Computed values

BaCaFe2O6 (#123), ferromagnetic (001) sheets with alternating magnetization by PBEsol => lattice constant a 3.851 angstrom, cell parameter along the c axis 7.528 angstrom, density 5.729 g/cm^3, ⟨dNN⟩ 2.044 angstrom
W3Mo5 (#10) by r2SCAN => lattice constant a 5.243 angstrom, lattice parameter b 4.480 angstrom, cell parameter along the c axis 5.463 angstrom, density 13.55 g/cm^3, ⟨dNN⟩ 2.731 angstrom, β (conventional cell) 100.1 deg
Al5PAs4 (#82), biaxial ε∥ = -1.5%, (001) plane by PBEsol => lattice constant a 8.780 angstrom, cell parameter along the c axis 5.723 angstrom, density 3.505 g/cm^3, ⟨dNN⟩ 2.406 angstrom, smallest first-neighbour distance of arsenic 2.443 angstrom, distance from arsenic to the furthest atom in its first coordination sphere 2.448 angstrom
P2Te3 (Pnma), -2% biaxial strain in the (100) plane by PBE+D3(BJ) => lattice constant a 10.45 angstrom, lattice parameter b 3.762 angstrom, cell parameter along the c axis 12.67 angstrom, density 5.932 g/cm^3, ⟨dNN⟩ 2.558 angstrom, smallest first-neighbour distance of tellurium 2.538 angstrom
Zr2SiGe (#31), biaxial ε∥ = -3%, (001) plane by PBEsol => lattice constant a 3.709 angstrom, lattice parameter b 6.785 angstrom, cell parameter along the c axis 5.412 angstrom, density 6.905 g/cm^3, ⟨dNN⟩ 2.576 angstrom, smallest first-neighbour distance of zirconium 2.654 angstrom
SiO2 (#180) by PBEsol => lattice constant a 5.107 angstrom, cell parameter along the c axis 5.588 angstrom, density 2.372 g/cm^3, ⟨dNN⟩ 1.625 angstrom, smallest first-neighbour distance of silicon 1.625 angstrom, distance from silicon to the furthest atom in its first coordination sphere 1.625 angstrom; vs expt.: a = 5.02, c = 5.48 Å (high-quartz, high-temperature form), density 2.52 g/cm³ (high-temperature quartz, high-temperature form)
InSb, uniaxial strain ε = -1.6% along [111] by PBEsol => lattice constant a 6.506 angstrom, density 5.707 g/cm^3, ⟨dNN⟩ 2.807 angstrom, smallest first-neighbour distance of indium 2.807 angstrom, distance from indium to the furthest atom in its first coordination sphere 2.821 angstrom, average lateral strain 0.407 %; vs expt.: unstrained InSb (zincblende, F-43m): a = 6.479 Å, density 5.7751 g/cm³ (300 K)
GeBiSbTe4 (#166) by r2SCAN+rVV10 => lattice constant a 4.292 angstrom, cell parameter along the c axis 83.68 angstrom, density 6.819 g/cm^3, ⟨dNN⟩ 3.004 angstrom, smallest first-neighbour distance of tellurium 2.984 angstrom, distance from tellurium to the furthest atom in its first coordination sphere 3.254 angstrom
Pb2TiSnO6 (Pmm2), -1% biaxial strain in the (100) plane by PBEsol => lattice constant a 4.027 angstrom, lattice parameter b 7.856 angstrom, cell parameter along the c axis 4.104 angstrom, density 8.658 g/cm^3, ⟨dNN⟩ 2.045 angstrom, smallest first-neighbour distance of titanium 1.781 angstrom
PtNi6CuAl8 (Pmmm), -1.5% uniaxial strain along [001] by LDA => lattice constant a 2.876 angstrom, lattice parameter b 5.772 angstrom, cell parameter along the c axis 11.45 angstrom, density 7.221 g/cm^3, ⟨dNN⟩ 2.470 angstrom, smallest first-neighbour distance of nickel 2.444 angstrom
MnRuAs (#189) by PBEsol => lattice constant a 6.440 angstrom, cell parameter along the c axis 3.570 angstrom, density 8.971 g/cm^3, ⟨dNN⟩ 2.489 angstrom, smallest first-neighbour distance of ruthenium 2.428 angstrom, distance from ruthenium to the furthest atom in its first coordination sphere 2.436 angstrom; vs expt.: a = 6.516, c = 3.614 Å (diffraction)
TaNbO5 (Pmn21), +3% uniaxial strain along [001] by r2SCAN => lattice constant a 3.779 angstrom, lattice parameter b 3.897 angstrom, cell parameter along the c axis 13.37 angstrom, density 5.967 g/cm^3, ⟨dNN⟩ 1.888 angstrom, smallest first-neighbour distance of oxygen 1.802 angstrom
Sc2InN3 (#164), biaxial ε∥ = -1.2%, (0001) plane by PBE => lattice constant a 3.208 angstrom, cell parameter along the c axis 7.894 angstrom, density 5.825 g/cm^3, ⟨dNN⟩ 2.253 angstrom, smallest first-neighbour distance of nitrogen 2.235 angstrom, distance from nitrogen to the furthest atom in its first coordination sphere 2.317 angstrom
InCu3O2 (#166), biaxial ε∥ = +1.2%, (0001) plane by PBEsol => lattice constant a 5.803 angstrom, cell parameter along the c axis 9.584 angstrom, density 6.015 g/cm^3, ⟨dNN⟩ 1.934 angstrom, smallest first-neighbour distance of indium 2.459 angstrom, distance from indium to the furthest atom in its first coordination sphere 2.459 angstrom
CdAs2 (#98), biaxial ε∥ = +1%, (001) plane by PBEsol => lattice constant a 8.023 angstrom, cell parameter along the c axis 4.625 angstrom, density 5.851 g/cm^3, ⟨dNN⟩ 2.533 angstrom, smallest first-neighbour distance of cadmium 2.694 angstrom, distance from cadmium to the furthest atom in its first coordination sphere 2.694 angstrom; vs expt.: unstrained CdAs2 (I4122): a = 7.954, c = 4.678 Å; unstrained CdAs2 (tetragonal, I4122): density 5.8 g/cm³
WSeTe, 2D sheet by r2SCAN => lattice constant a 3.436 angstrom, ⟨dNN⟩ 2.607 angstrom, thickness between the outermost atoms 3.461 angstrom, smallest first-neighbour distance of selenium 2.554 angstrom, distance from selenium to the furthest atom in its first coordination sphere 2.554 angstrom
TaVSe5 (#6) by PBE (remark: doubtful) => lattice constant a 7.365 angstrom
Sr2PbTi3O9 (#123) by r2SCAN => lattice constant a 3.921 angstrom, cell parameter along the c axis 11.77 angstrom, density 6.147 g/cm^3, ⟨dNN⟩ 2.119 angstrom, smallest first-neighbour distance of titanium 1.952 angstrom, distance from titanium to the furthest atom in its first coordination sphere 1.979 angstrom
α-V2O5 (Pmmn), -2.4% biaxial strain in the (001) plane by r2SCAN => lattice constant a 3.464 angstrom, lattice parameter b 11.31 angstrom, cell parameter along the c axis 4.510 angstrom, density 3.418 g/cm^3, ⟨dNN⟩ 1.687 angstrom, smallest first-neighbour distance of vanadium 1.587 angstrom; vs expt.: V2O5 (Pmmn): a = 3.545, b = 11.498, c = 4.345 Å (diffraction, on the paper's own axes); unstrained V2O5 (Pmmn): density 3.36 g/cm³ (293 K)
Co3CuGa (P213) by PBE => lattice constant a 6.193 angstrom
Sr4NdMn5O15 (#12) by PBE+U => lattice constant a 16.46 angstrom, lattice parameter b 5.476 angstrom, cell parameter along the c axis 6.706 angstrom, β (conventional cell) 105.9 deg
SnGeSe2 (Pmc21), +2% uniaxial strain along [100] by rev-vdW-DF2 => lattice constant a 4.111 angstrom, lattice parameter b 4.375 angstrom, cell parameter along the c axis 11.31 angstrom, density 5.704 g/cm^3, ⟨dNN⟩ 2.644 angstrom, smallest first-neighbour distance of tin 2.823 angstrom
MoCrS2Se2 (#156), biaxial ε∥ = +2.4%, (0001) plane by rev-vdW-DF2 => lattice constant a 3.259 angstrom, cell parameter along the c axis 12.33 angstrom, density 5.417 g/cm^3, ⟨dNN⟩ 2.417 angstrom, smallest first-neighbour distance of molybdenum 2.420 angstrom, distance from molybdenum to the furthest atom in its first coordination sphere 2.539 angstrom
Pb3ZnS4 (#166), P = 6 GPa by PBEsol => lattice constant a 3.885 angstrom, cell parameter along the c axis 39.04 angstrom, density 7.957 g/cm^3, ⟨dNN⟩ 2.735 angstrom, smallest first-neighbour distance of lead 2.841 angstrom, distance from lead to the furthest atom in its first coordination sphere 2.867 angstrom